crystal & symmetry & case & experiment & theory & remark & result \\
\hline
ordered Ba0.5Ca0.5TiO3 & Pm & at 4 GPa & - & rigid-ion Morse (force field) & doubtful & mean atomic volume 11.8 Å³ per atom \\
RuFe2Ni & P4/mmm & +3% uniaxial strain along [001], other dimensions held & - & DFT (PBEsol) & - & electronic density of states near the Fermi level (within about 0.2 eV) 1.521 states/eV per atom; mean carrier speed at the Fermi energy 1.975 10⁵ m/s; degree of spin polarisation around EF -18.43 %; maximum local spin moment 2.396 μ_B; σ_uniaxial (tensile > 0) 7.419 GPa \\
Ba2LaIrO6 & R-3 & +2.4% biaxial strain in the (0001) plane & - & DFT (PBE) & - & unit cell dimension a 6.281 Å; unit cell dimension c 14.45 Å; crystal density 7.081 g/cc; ⟨dNN⟩ 2.217 Å; minimum first-shell coordination distance d_min of O 2.000 Å; longest O bond length in the first coordination shell 2.000 Å \\
Ba2CuTeO6 & I4/m & on the lattice of Sr2CuTeO6 & - & DFT-LDA & - & electronic density of states near the Fermi level (within about 0.2 eV) 0.202 states/eV per atom; degree of spin polarisation around EF -17.30 %; maximum local spin moment 0.347 μ_B \\
Ag2TiMoO6 & P4/mmm & - & - & CHGNet 0.3.0 (machine-learned potential) & - & minimum optical phonon frequency ω_min at the Γ point (imaginary modes negative) -213.8 1/cm \\
zinc-blende tantalum(IV) carbide & - & - & - & DFT (PBE) & - & electronic density of states near the Fermi level (within about 0.2 eV) 0.368 states/eV per atom; mean carrier speed at the Fermi energy 6.793 10⁵ m/s \\
SrCo2Ti2O8 & R-3 & - & - & PBE+U & - & maximum local spin moment 0.000 μ_B \\
Ni5Ge3 & C2/c & -2% uniaxial strain along [001] & - & PET-OMAD-S (machine-learned potential) & - & mean atomic volume 11.9 Å³ per atom \\
ordered Ge0.8Sn0.2Se0.2Te0.8 & P4mm & - & - & rev-vdW-DF2 & - & mean atomic volume 28.6 Å³ per atom \\
Co2Cu & P-3m1 & - & - & EAM (force field) & without LO-TO splitting & highest phonon wavenumber at q = 0 (without LO–TO splitting) 267 1/cm \\
α-LiFeO2-type lithium indate & - & at 20 GPa & - & DFT (PBEsol) & - & ΔV/V -13.49 % \\
Al2CS & R3m & - & - & DFT (PBEsol) & - & formation energy from the elements -0.45 eV per atom \\
LiAgCl2 & R-3m & - & - & HSE06@PBE & - & calculated lowest direct bandgap 4.630 eV \\
ZrSiN2O & Cc & - & - & DFT (PBE) & - & static relative permittivity 9.4 \\
Ag2Te (disilver telluride) & Cmce & - & Ag2Te (α, monoclinic, P21/c): Debye temperature 150 K (80 K) & SevenNet-0 (machine-learned potential) & - & θD from elastic constants 118.4 K \\
ZnS & P63mc & at 12 GPa, started as P63mc & - & PET-MAD-S 1.6 (machine-learned potential) & - & enthalpy relative to the R3m phase 0.75 meV per atom \\
CoNi3Si2 & Pmc21 & +1.5% shear strain between [100] and [010] & - & DFT-LDA & - & electronic density of states near the Fermi level (within about 0.4 eV) 0.492 states/eV per atom; ΔE vs. the undeformed cell 0.692 meV per atom; shear stress 1.442 GPa \\
τ-boride Zr2Ni21B6 & - & - & volume 10.35 Å³/atom (diffraction) & DFT (PBE) & - & mean atomic volume 10.2 Å³ per atom \\
ordered W0.5Mo0.5S0.25Se1.75 & Pm & +3% biaxial strain in the (001) plane & - & r2SCAN+D3(BJ) & - & mean atomic volume 21.2 Å³ per atom \\
NiAs2 (nickel diarsenide) & Pa-3 & on the lattice of PtAs2 & - & MACE-MPA-0 (machine-learned potential) & without LO-TO splitting & highest phonon wavenumber at q = 0 (without LO–TO splitting) 192 1/cm \\
pyrite-type palladium diselenide & - & -2.4% uniaxial strain along [110], other dimensions held & - & DFT (PBE) & - & electronic density of states near the Fermi level (within about 0.4 eV) 0.577 states/eV per atom \\
InGa2AsSb2 & P3m1 & +2.25% shear strain between [0001] and [1-100] & - & LAK & - & electronic density of states near the Fermi level (within about 0.2 eV) 0.044 states/eV per atom \\
RuPdNi2Si8 & P4/mmm & - & - & PET-OMat-S (machine-learned potential) & - & GH 30.32 GPa; modulus of elasticity (Hill average) 85.12 GPa; c11 170.5 GPa; c12 133.1 GPa; c13 136.2 GPa; c33 175.6 GPa \\
GaAlSe3 & C2/m & - & - & PBE+D3(BJ) & doubtful: it includes the strain energy of another functional's geometry & formation energy from the elements -0.63 eV per atom \\
ordered W0.75Mo0.25SeTe & P3m1 & - & - & rev-vdW-DF2 & - & unit cell dimension a 3.416 Å; unit cell dimension c 27.21 Å; crystal density 8.896 g/cc; ⟨dNN⟩ 2.629 Å \\
Ba2PbTiO6 & P4mm & - & - & MACE-MPA-0 (machine-learned potential) & - & formation energy from the elements -2.53 eV per atom \\
ordered Ga0.25Al0.75N & P-43m & - & Ga0.25Al0.75N (alloy, wurtzite, P63mc): band gap 5.25 eV (film, 300 K, deep-UV photoluminescence) & PBE+D3 & - & calculated lowest direct bandgap 3.479 eV \\
cubic germanium(II) telluride & - & - & volume 27.27 Å³/atom (diffraction) & DFT (PBE) & - & mean atomic volume 27.1 Å³ per atom \\
NiCl2 (nickel dichloride) & - & two-dimensional structure, -1.2% biaxial strain in its plane & - & DFT (PBEsol) & - & E_vac − E_VBM 6.25 eV \\
In2GaYN4 & Pm & +1% uniaxial strain along [001] & - & GW (G0W0@PBE) & - & calculated band gap Eg 1.13 eV \\
MnAs & Pnma & - & MnAs (hexagonal, P63/mmc): density 6.2 g/cm³ (X-ray diffraction) & DFT (PBEsol) & - & unit cell dimension a 5.405 Å; unit-cell edge length b 3.365 Å; unit cell dimension c 5.962 Å; crystal density 7.954 g/cc; ⟨dNN⟩ 2.331 Å \\
Cd2HgS3 & I-4m2 & -2% biaxial strain in the (001) plane & - & DFT-LDA & - & mean atomic volume 23.8 Å³ per atom \\